When MgTaIrZn (space group F-43m) is calculated with DFT (PBEsol), the heat of formation is -0.30 eV per atom. We ran r2SCAN meta-GGA on Mg₂CdSTe₂ (space group #21) and found that its lowest ω_opt(Γ) (< 0 if imaginary) is 24.97 cm-1. We ran vdW-DF-cx on Nb3WO8 (space group Pm-3m) and found that its calculated electronic band gap is 0.00 eV. We ran PET-OMat-S (machine-learned potential) on Ru₃NbTaLa (space group #139) and found that its heat of formation is -0.25 eV per atom. When In₂S (space group #164) is calculated with r2SCAN meta-GGA, the V/N is 25.6 Å^3/atom. When Be2LiGaSe4 (space group I-42m) is calculated with DFT (PBEsol), the V/N is 19.5 Å^3/atom. We ran GLLB-SC on HgCaSe₂ (space group #166) and found that its electron effective mass is 0.13 m₀. We ran RPA@r2SCAN on Sc2ZrN3 (space group I4/mmm) and found that its heat of formation is -2.03 eV per atom. We ran DFT (PBEsol) on CuLuSe₂ (space group #12) and found that its Debye characteristic temperature from elastic data is 236.0 K. We ran HISS on GaNiFeTa (space group #119) and found that its electronic density of states near the Fermi level (within about 0.4 eV) is 0.182 states/eV per atom, its near-EF spin polarization is 43.38 % and its largest atomic spin magnetic moment is 1.838 μB. When GaIn₅AsPSb₄ (space group #8) is calculated with BEEF-vdW, the lowest ω_opt(Γ) (< 0 if imaginary) is 30.19 cm-1. We ran DFT (PBEsol) on ZnLiFrTeSe (space group #20) and found that its total (electronic + ionic) dielectric constant is 10.8. We ran r2SCAN+D3(BJ) on Na₂KPO₃S (space group #8) and found that its electron effective mass is 0.43 m₀. When PbBiO2F (space group P21/m) is calculated with r2SCANh, the calculated electronic band gap is 3.29 eV. We ran HSE06 hybrid DFT on PtNb₄ (space group #69) (lattice fixed to that of Nb₄Ni) and found that its electronic density of states near the Fermi level (within about 0.2 eV) is 0.802 states/eV per atom. When AgNCO (space group #63) (+1% (100) biaxial strain) is calculated with rVV10, the V/N is 15.2 Å^3/atom. When CsCl-type AlRu (uniaxial strain ε = -4.5% along [111]) is calculated with PBEsol+DMFT, the calculated electronic band gap is 0.00 eV. In experiments on unstrained AlRu (Pm-3m), the band gap is 0 eV (metallic, no gap). When Al₄SrBa (space group #44) is calculated with r2SCAN meta-GGA (remark: doubtful), the λ is 0.125 and the electron mean free path at 300 K is 23.00 nm. When Ca6S5Se (space group C2/m) (at 8 GPa) is calculated with HSE06 hybrid DFT, the calculated electronic band gap is 3.02 eV. When hexagonal diamond Si (space group #194) (+2% biaxial (112̄0) strain at constant perpendicular cell length) is calculated with spline MEAM (force field) (remark: without LO-TO splitting), the highest-frequency Γ mode without LO–TO splitting is 484 cm-1. Experiment gives unstrained Si (4-layer polytype, P63/mmc) a highest zone-centre phonon of 516 cm⁻¹ (powder, Raman at room temperature). When TaIr3Al2 (space group P4/mmm) is calculated with AM05, the V/N is 14.0 Å^3/atom. When Sn2TiS3Se3 (space group P3m1) is calculated with rVV10 (remark: doubtful: the gap is so narrow that the bands may be inverted), the hole effective mass (harmonic mean over directions) is 0.218 m₀. We ran Stillinger-Weber (force field) on Zn₂Cd₄SSe₅ (space group #156) and found that its second-order elastic constant C44 is 28.35 GPa, its Poisson's ratio from the Hill-averaged bulk and shear moduli is 0.271, its longitudinal wave velocity of the polycrystalline aggregate is 4.364 km/s, its polycrystalline transverse sound velocity is 2.445 km/s and its Debye characteristic temperature from elastic data is 275.4 K. When GaFeBa₂ (space group #160) is calculated with DFT (PBEsol), the calculated electronic band gap is 0.00 eV. We ran DFT (PBEsol) on La2TaNbO8 (space group Cm) and found that its heat of formation is -3.24 eV per atom. When AlSb₃S₂Se₄ (space group #8) is calculated with r2SCAN meta-GGA (remark: without LO-TO splitting), the highest-frequency Γ mode without LO–TO splitting is 465 cm-1. We ran rVV10 on PdNiMnO₆ (space group #149) and found that its electron effective mass is 0.88 m₀. When L10 CoFe (space group #123) is calculated with r2SCAN+rVV10, the electronic density of states near the Fermi level (within about 0.4 eV) is 0.424 states/eV per atom, the near-EF spin polarization is -37.77 % and the largest atomic spin magnetic moment is 3.087 μB. In experiments on CoFe (Pm-3m), the ordered moment is 2.9 μB (for Fe). When RhIrBaB₂ (space group #119) is calculated with LAK, the V/N is 18.2 Å^3/atom. When Ga4Te3Se3 (space group P1) (at 2 GPa) is calculated with r2SCAN meta-GGA, the lowest ω_opt(Γ) (< 0 if imaginary) is 46.34 cm-1, the mean clamped-ion dielectric constant is 8.329 and the long-wavelength refractive index n∞ averaged over polarisation directions is 2.886. When HfNa₂SO₆ (space group #148) is calculated with MACE-MPA-0 (machine-learned potential), the lowest ω_opt(Γ) (< 0 if imaginary) is 45.43 cm-1. We ran DFT (PBEsol) on τ-AlMn (space group #123) (-2.4% (110) biaxial strain) and found that its electronic density of states near the Fermi level (within about 0.2 eV) is 0.554 states/eV per atom, its average Fermi velocity is 4.510 10⁵ m/s, its near-EF spin polarization is -40.23 %, its largest atomic spin magnetic moment is 2.215 μB, its strain energy is 10.94 meV atom⁻¹ and its direction-averaged in-plane stress σip (positive for tension) is -5.780 GPa. Measurements on unstrained AlMn (τ, P4/mmm) find an ordered moment of 1.94 μB (for Mn).